Computed values

Q: What does HSE06+D3 give for trigonal Ba5O4(OH)2 (space group P-3m1, no. 164)?
A: The calculated Eg^dir is 3.58 eV, the D_calc is 5.45 g/cm³ and the ΔE vs. competing phases is 46 meV per atom.

Task: estimate the hybrid DFT (HSE06) result for filled beta-cristobalite-type CsTaN2 (space group Fd-3m).
Answer: calculated Eg^dir 3.15 eV, D_calc 6.48 g/cm³ and ΔE vs. competing phases -182 meV per atom
Measurements on it find a band gap of 2.2 eV (powder, diffuse reflectance).

Q: What does hybrid DFT (HSE06) give for rhombohedral CuCN (space group R3m, no. 160)?
A: The calculated Eg^dir is 3.88 eV.

Task: estimate the HSE06+D3 result for C2N4S2 (space group C2/m).
Answer: calculated Eg^dir 3.30 eV, D_calc 1.97 g/cm³ and ΔE vs. competing phases 415 meV per atom